BiCo₂Hf [Pmma, no. 51]
functional: r2SCAN+rVV10
volumetric mass density: 11.13 g/cm3
E_compound − E_competing phases: 95 meV atom⁻¹
atomisation energy per atom: 4.97 eV per atom
density of states at the Fermi energy: 0.61 per eV per atom

Ag₂Bi₃Te₆ [R3̄m, no. 166], no spin
functional: r2SCAN+rVV10
computed band gap: 0.00 eV

TiVN2 [C2/c]
functional: r²SCAN
E_f: -1.62 eV per atom

Fe2PdAl3 [C2/m]
functional: r²SCAN
highest magnetic moment on any atom: 2.21 μB
saturation magnetisation μ_0M_s: 0.00 T
magnitude of the spin polarisation of the Fermi-level density of states: 0.00 %

IrNi₃O₅ [Pm, no. 6]
functional: r2SCAN+U
atomic volume: 9.7 Å³/atom

majindeite (Mg₂Mo₃O₈)
functional: HSE
atomic volume: 10.9 Å³/atom
experiment: volume = 10.93 Å³/atom (293 K, diffraction)

Ni3CdZn4 [I-42m]
functional: r2SCAN+rVV10
net magnetization: 0.00 μ_B/atom

Na₃Os₂Sb₅ [Pc, no. 7], no spin
functional: r²SCAN
atomic volume: 27.9 Å³/atom

Ba₃Cu₂O₅ [Cmcm, no. 63]
functional: r²SCAN
highest magnetic moment on any atom: 0.47 μB
saturation magnetisation μ_0M_s: 0.00 T

Al₂Fe₃Ga [Pmmm, no. 47]
functional: r²SCAN
K_0: 137 GPa

Sc₂Te₄V [Cm, no. 8]
functional: r2SCAN+rVV10
K_0: 50 GPa

Mo2Re2H3 [Pbam]
functional: r²SCAN
rigidity modulus: 194 GPa
modulus of elasticity: 484 GPa

LiMo3Se3 [P-3]
functional: r2SCAN+rVV10
volumetric mass density: 6.25 g/cm3
E_compound − E_competing phases: 51 meV atom⁻¹
atomisation energy per atom: 4.64 eV per atom

Au₂ISb [C2/m, no. 12]
functional: r2SCAN+rVV10
E_f: -0.03 eV per atom

Bi₂LiO₆Os [R3, no. 146]
functional: HSE
atomic volume: 12.9 Å³/atom

BaCs₂I₄ [R3̄, no. 148]
functional: HSE
computed band gap: 4.60 eV

O₆SiSnZr [C2/m, no. 12]
functional: r2SCAN+rVV10
volumetric mass density: 5.52 g/cm3
E_compound − E_competing phases: 69 meV atom⁻¹
atomisation energy per atom: 6.39 eV per atom

Au₄MoTe₄ [P1, no. 1]
functional: r2SCAN+rVV10
net magnetization: 0.00 μ_B/atom

AlCoFe₂In₃O₁₀ [P2/m, no. 10]
functional: r2SCAN+U
net magnetization: 0.00 μ_B/atom

BaCo₃Sc [P3m1, no. 156]
functional: r²SCAN
atomic volume: 24.8 Å³/atom

LaNb₂O₆ [C2/m, no. 12]
functional: r2SCAN+DMFT at 600 K
proportion of states on the magnetic ions at the poorer edge of the DMFT band gap, defined as 0 if the gap is absent or set by a broad band: 0.00 %

Sr3VSb3 [Pnma]
functional: r²SCAN
net magnetization: 0.00 μ_B/atom

SrMn3HfN5 [Cmcm]
functional: HSE
net magnetization: 0.00 μ_B/atom

NiS2 [Pnnm], (120) surface
functional: r2SCAN+rVV10
γ_surf: 0.86 J/m^2